Calculated properties

crystal; space group; functional; formation energy [eV/atom]; expt.
In5Ge3; P2_1/m, monoclinic; r²SCAN; 0.02; -
TiPt3K2Cl12; P-1, triclinic; r²SCAN; -1.28; -
Ir2SrO5; C2/m, monoclinic; r²SCAN; -1.40; -
Ag2Ti; P6/mmm, hexagonal; optB86b-vdW; 0.06; -
Ta2Mn4O9; P-3c1, trigonal; r2SCAN+U; -2.62; -
Sr2FeCo3Si4; Cm; r²SCAN; -0.40; -
ReNBr; Pmmn, orthorhombic; r2SCAN+rVV10; 0.00; -
CSb7; P2/m, monoclinic; r2SCAN+rVV10; 0.02; -
PdGeAs2; P-3m1; r2SCAN+rVV10; 0.04; -
CdAuCuO; P4/nmm, tetragonal; r²SCAN; -0.62; -
Ba3MgO4; P4/nmm; r²SCAN; -2.79; -
FeGa; Pnma; r²SCAN; -0.03; -
Cu5OsTi16Te2; P1, triclinic; HSE06+D3; -0.26; -
VGa2CoTe6; C2, monoclinic; r2SCAN+rVV10; -0.31; -
TiRu3B2; Cmc21; r²SCAN; -0.58; -
TaIr; Pmma; r²SCAN; -0.61; -
Hf3CrN5; P-1, triclinic; r²SCAN; -1.52; -
MoRuPdO6; Pnnn, orthorhombic; r²SCAN; -1.33; -
C15 Co2Zr; Fd-3m, cubic; r²SCAN; -0.21; formation enthalpy -107 kJ/mol (298 K, direct synthesis calorimetry)
MoSnO3; P2_1/c, monoclinic; r2SCAN+rVV10; -1.79; -
NbIn3S6; I-4m2, tetragonal; r2SCAN+rVV10; -0.90; -
MnSr2S3; Pmn2_1, orthorhombic; r²SCAN; -1.99; -
GaRh4Fe3; P4_2/mmc, tetragonal; r²SCAN; -0.38; -
MnRhZrO5; P21/c; r2SCAN+U; -2.33; -